Calculated properties

Crystal, Symmetry, Functional, Remark, Magnetization M [μB/atom], measured
ordered Mg₀.₅Cd₀.₅Se, I4̄2d, DFT-HSE06, -, 0.00, -
Mg₂O, R3̄m, DFT-r2SCAN, -, 0.00, -
hexagonal YO₃H₃, P6₃/m, r2SCAN+rVV10, -, 0.00, -
AuAgSrGe, Pmm2, DFT-r2SCAN, -, 0.00, -
AlGaS₃, Cc, DFT-HSE06, -, 0.00, -
Zn2GaO3(NO3), P-3, r2SCAN+rVV10, -, 0.00, -
GaCo₃Nd₂, R3̄m, DFT-r2SCAN, 4f moments left out, 0.67, -
Pd₉Co₃Ti₃Sc, P3̄m1, DFT-r2SCAN, the magnetic order is undecided, 0.22, -
Ta₂Ag₂Se₅, P2₁/c, r2SCAN+rVV10, the magnetic order is undecided, 0.17, -
Co₂Mn₂LiSb₂, P4̄m2, DFT-r2SCAN, -, 1.00, -
Nb₈C, P2₁/m, DFT-r2SCAN, -, 0.00, -
MoSbO₄, Pna2₁, r2SCAN+rVV10, the magnetic order is undecided, 0.17, -
N₃H₁₂NaLiAl₇SnF₃₀, P1, DFT-HSE06, -, 0.00, -
BaTi8O16, C2/c, r2SCAN+U, -, 0.00, -
Pd₂Ca₂O₅, P2₁/m, DFT-r2SCAN, -, 0.00, -
BiMnRhSe4, P21/c, r2SCAN+rVV10, -, 0.00, -
AuYF₆, P4/mnc, DFT-r2SCAN, -, 0.00, -
Sr₂TeO₅, Pna2₁, DFT-r2SCAN, -, 0.00, -
Ti2O3(SO4), C2/c, r2SCAN+rVV10, -, 0.00, -
Zr2Te3F2, P21, r2SCAN+rVV10, -, 0.00, -
YIF₈, I4̄m2, r2SCAN+rVV10, -, 0.00, -
CoWO₇Se, Pbcm, r2SCAN+U+rVV10, -, 0.00, -
RhRuV₂As₂, P4̄m2, DFT-r2SCAN, -, 0.17, -
PdMnGe, Pnma, DFT-r2SCAN, the magnetic order is undecided, 0.00, "PdMnGe (P-62m): saturation moment per atom 1.167 μB (powder, 6 K, saturation magnetization)"